Simulation summary

* NiPtBr6 (R-3): r2SCANh (remark: not the ground state) largest single-site spin moment (m_max) 1.591 μ_B
* NaLiSe (P4/nmm): r2SCAN meta-GGA electron effective mass m* 0.27 m0
* PrNiB₂ (Amm2): HSE06 hybrid DFT (remark: not the ground state) magnetization M 0.6 Bohr magnetons per atom
* In₄BP₅ (I-4m2): DFT (PBEsol) G_H 34.35 GPa, Young's modulus E in the Hill approximation 89.58 GPa, C11 122.7 GPa, C12 39.83 GPa, C13 60.27 GPa
* ordered Ga₀.₅Al₀.₅BSb₂ (Pmm2): r2SCAN meta-GGA unit-cell edge length a 4.001 Å, lattice parameter b 8.002 Å, lattice constant c 5.839 Å, volumetric mass density 5.377 g/cc, avg. NN distance r_NN 2.422 Å, shortest Sb nearest-neighbour distance 2.360 Å
* HgGa₂PbCl₄ (C2/m): r2SCAN meta-GGA mean bond length between the Ga site and its 8 nearest neighbours 3.137 Å
* SnCu (Cmcm): TPSS average volume per atom 18 A^3/atom [lab value: SnCu (P63/mmc): volume 19.33 Å³/atom (diffraction)]
* BaAl₂SnO₆ (R-3): DFT (PBEsol) formation energy per atom -2.6 eV per atom
* ordered SbSeI₀.₇₅Cl₀.₂₅ (Cm): r2SCAN+D3(BJ) formation energy per atom -0.5 eV per atom
* V₆Cu₃Ag (Amm2): PET-OMat-S (machine-learned potential) formation energy per atom 0.1 eV per atom
* SrLa2Cu (P4mm): SG4 minimum optical phonon frequency ω_min at the Γ point (imaginary modes negative) 55.41 cm-1
* Sr2GeO4 (P21/c): r2SCAN meta-GGA shortest distance between strontium and a neighbouring atom 2.378 Å
* RbLaO2 (R3m): HSE06 hybrid DFT calculated VBM–CBM gap 5.0 eV
* ordered Mg₀.₅Cd₀.₅O (I-42d): HSE06 hybrid DFT calculated VBM–CBM gap 2.7 eV
* Hg₇S₂Se₃Te₂ (R3m): PET-MAD-S 1.6+D3(BJ) (machine-learned potential) bulk modulus K 47 GPa
* zincblende InBi: r2SCAN meta-GGA formation energy per atom -0.1 eV per atom
* 2H-VSe₂: r2SCAN+rVV10 largest single-site spin moment (m_max) 1.128 μ_B
* Hf₂ZrCN₂ (P3m1), uniaxially strained by +3% along [11-20], zero transverse strain: DFT (PBEsol) minimum optical phonon frequency ω_min at the Γ point (imaginary modes negative) 90.78 cm-1
* hexagonal close-packed Ti, uniaxially strained by +2% along [0001]: spline MEAM (force field) average volume per atom 18 A^3/atom [lab value: unstrained Ti (P63/mmc): volume 17.66 Å³/atom (diffraction)]
* MgCd₃Hg₂S₆ (P3m1), uniaxially strained by -0.8% along [11-20]: HSE06 hybrid DFT calculated minimum direct band gap 1.335 eV, total energy per atom referenced to zero strain 0.266 meV atom⁻¹, axial stress under uniaxial loading (tensile positive) -0.422 GPa
* β-V2O5 (P21/m): r2SCAN+D3(BJ) average volume per atom 11 A^3/atom [lab value: V2O5 (Pmmn): volume 12.65 Å³/atom (diffraction)]
* LuRhAu2 (P4/mmm), on the lattice of ScRhAu2: PBEsol+DMFT largest paramagnetic-state d-shell local moment at long times 0.000 μ_B, max. instantaneous d moment 1.132 μ_B, m*/m_band 1.011
* WAsO4 (Amm2): HSE12s mean density of states in a window of roughly ±0.4 eV centred on E_F 0.316 states/eV per atom
* ordered Ga₀.₅Al₀.₅N (R-3m), uniaxially strained by +1.6% along [11-20]: DFT (PBEsol) (remark: without LO-TO splitting) highest optical phonon frequency at Γ 676 cm-1
* Ta₅Rh (P4/mmm), (001) in-plane biaxial strain of +2%, no out-of-plane cell relaxation: HSE12 calculated VBM–CBM gap 0.0 eV
* SiAsS (P-1): DFT-LDA (remark: doubtful: it relaxed to a cell whose proportions differ from the given one's by over 8%) average volume per atom 21 A^3/atom
* ordered Si₀.₅Ge₀.₁₂₅Sn₀.₃₇₅ (P2), uniaxially strained by -1.2% along [001]: PET-MAD-S 1.6 (machine-learned potential) (remark: without LO-TO splitting) highest optical phonon frequency at Γ 425 cm-1
* PbCdSn₂Se₄ (C2/m), +1.5% isotropic strain within the (010) plane: PET-OMat-S (machine-learned potential) minimum optical phonon frequency ω_min at the Γ point (imaginary modes negative) -37.78 cm-1
* TiV₃CN₃ (Pm-3m): LAK average volume per atom 9 A^3/atom
* ordered Mg₀.₂₅Cd₀.₂₅Zn₀.₅S (P-42m), -1% isotropic strain within the (001) plane: HSE06 hybrid DFT minimum optical phonon frequency ω_min at the Γ point (imaginary modes negative) 72.24 cm-1
* CdHg₂Zn₃Te₆ (P3m1): r2SCANh calculated minimum direct band gap 0.888 eV
* Zr₂InMg (P4/mmm): SG4 formation energy per atom -0.2 eV per atom